trigonal W2InYO8 (No. 164); DFT-PBEsol (remark: without LO-TO splitting); maximum zone-center phonon frequency (no LO-TO splitting): 983 cm-1
Al2NP (P3m1), -0.5% biaxial strain in the (0001) plane; DFT-r2SCAN; a: 3.464 Å; c lattice constant: 11.44 Å; calculated density: 2.764 g cm⁻³; mean NN distance: 2.036 Å; distance from aluminum to the closest atom in its first coordination shell: 1.868 Å; longest Al bond length in the first coordination shell: 2.354 Å
cubic VAlSr2O6 (No. 225); OFR2 (remark: doubtful); electron band mass: 1.26 mₑ
InGa2Al3N6 (P3m1); DFT-HSE06; mean atomic volume: 11.5 Å³/atom
tetragonal TaMgN2 (No. 141); DFT-r2SCAN; E_f: -1.29 eV per atom
orthorhombic ordered Sr0.5Ca0.5HfO3 (No. 44); DFT-PBEsol; bulk modulus K: 167 GPa
orthorhombic LiSH (No. 40); r2SCAN+rVV10; mean atomic volume: 15.4 Å³/atom; vs measured: volume 15.90 Å³/atom (diffraction)
orthorhombic ordered Cs0.5Rb0.5LiHgSe2 (No. 35); vdW-DF3-opt2; E_f: -0.90 eV per atom
cubic SnCaF6 (No. 225); PET-MAD-S 1.6 (machine-learned potential); mean atomic volume: 18.7 Å³/atom
tetragonal GaMnSi (No. 139), biaxial ε_∥ = +2%, (001) plane; DFT-r2SCAN; DOS near E_F (about ±0.2 eV): 0.381 states/eV per atom; strain energy per atom: 10.10 meV per atom; mean in-plane stress σ_∥ (positive = tensile): 6.085 GPa
tetragonal Al3Ta (No. 123); PET-OMAD-S (machine-learned potential); Hill shear modulus: 38.46 GPa; Young's modulus (Voigt–Reuss–Hill average): 103.1 GPa; elastic tensor component C11: 239.2 GPa; elastic tensor component C12: 72.01 GPa; elastic tensor component C13: 26.69 GPa; elastic tensor component C33: 241.0 GPa
Ir5Pt (Cmmm), -1% biaxial strain in the (001) plane; PET-MAD-S 1.6 (machine-learned potential); strain energy per atom: 4.704 meV per atom; mean in-plane stress σ_∥ (positive = tensile): -5.309 GPa
hexagonal Rn (No. 194), under 3 GPa pressure; HSE12s; theoretical E_gap: 5.80 eV
orthorhombic CoRhMo2 (No. 47); DFT-HSE06; mean atomic volume: 13.4 Å³/atom
Cs2AgBiCl6 double perovskite (Fm-3m), -2.4% biaxial strain in the (001) plane; DFT (LDA); strain energy per atom: 9.914 meV per atom; mean in-plane stress σ_∥ (positive = tensile): -2.169 GPa
trigonal Al2GaN3 (No. 156), under uniaxial strain of -2% in the [0001] direction; DFT-r2SCAN; mean lateral strain ε_lat: 0.337 %
ZrV2N (P4/nmm), on the lattice of ZrTa2N; DFT-PBEsol (remark: doubtful); basal-plane ρ_e-ph at 300 K: 116.8 μΩ-cm; c-axis electron-phonon resistivity at 300 K: 167.7 μΩ-cm; electron-phonon interaction constant lambda: 1.135; 300 K electron mean free path: 1.134 nm
cubic OsTiTe (No. 216); WC; theoretical smallest direct gap: 0.566 eV
A15 AuTa3 (No. 223), under uniaxial strain of +0.5% in the [001] direction; DFT-r2SCAN; theoretical E_gap: 0.00 eV; vs measured: unstrained AuTa3 (A15, Pm-3n): band gap 0 eV (a metal, no gap)
monoclinic ordered BaZn1.5Cd0.5O3 (No. 5); DFT-PBEsol; mean atomic volume: 13.8 Å³/atom
tetragonal Al3P2As (No. 119); r2SCAN+D4; E_f: -0.69 eV per atom
beta-ZrSi (Cmcm); HSE12s (remark: without LO-TO splitting); maximum zone-center phonon frequency (no LO-TO splitting): 407 cm-1
tetragonal PtZr4Ge (No. 97); DFT-PBEsol; elastic tensor component C33: 164.0 GPa; elastic tensor component C44: 59.52 GPa; unscreened plasma energy averaged over polarisation directions: 2.940 eV; Drude plasma frequency for light polarized in the basal plane: 2.806 eV; unscreened plasma frequency along c: 3.192 eV; ρ_0λ averaged over transport directions: 16.13 10⁻¹⁶ Ω m²
tetragonal Ru2YGeSi (No. 107), biaxial ε_∥ = +1%, (001) plane; DFT-r2SCAN (remark: without LO-TO splitting); maximum zone-center phonon frequency (no LO-TO splitting): 388 cm-1
hexagonal GaPdHf (No. 187); PBEsol+SOC; lowest zone-center optical phonon frequency (negative if imaginary): 95.50 cm-1
cubic FeLaRa2O6 (No. 225); DFT-HSE06 (remark: not the ground state); lowest zone-center optical phonon frequency (negative if imaginary): 86.03 cm-1
orthorhombic Zn3SnSe2Te2 (No. 38); DFT-HSE06; theoretical E_gap: 1.16 eV
AgZnAlS3 (Cm), on the lattice of AgZnGaS3; evGW0@r2SCAN; theoretical E_gap: 2.77 eV
tiemannite (HgSe), biaxial ε_∥ = -2%, (110) plane; BEEF-vdW; mean atomic volume: 31.3 Å³/atom; vs measured: unstrained HgSe (F-43m): volume 28.15 Å³/atom (diffraction)
orthorhombic ordered Ti0.5Zr0.5Ni (No. 38), using the ScZrNi2 cell parameters; DFT-PBEsol; DOS near E_F (about ±0.2 eV): 0.977 states/eV per atom; average electron speed at the Fermi level: 2.454 10⁵ m/s; unscreened plasma energy averaged over polarisation directions: 3.610 eV; ρ_0λ averaged over transport directions: 10.93 10⁻¹⁶ Ω m²
tetragonal PtRhCo8 (No. 83); DFT-PBEsol; DOS near E_F (about ±0.4 eV): 1.222 states/eV per atom; spin polarization around the Fermi energy: -46.67 %; Hill shear modulus: 105.7 GPa; Young's modulus (Voigt–Reuss–Hill average): 276.9 GPa; maximum phonon frequency at Γ (simulation cell): 253.9 cm-1; highest spin moment of any atom: 1.746 μ_B
trigonal MoNbSe2Te2 (No. 156); optB88-vdW; mean atomic volume: 24.4 Å³/atom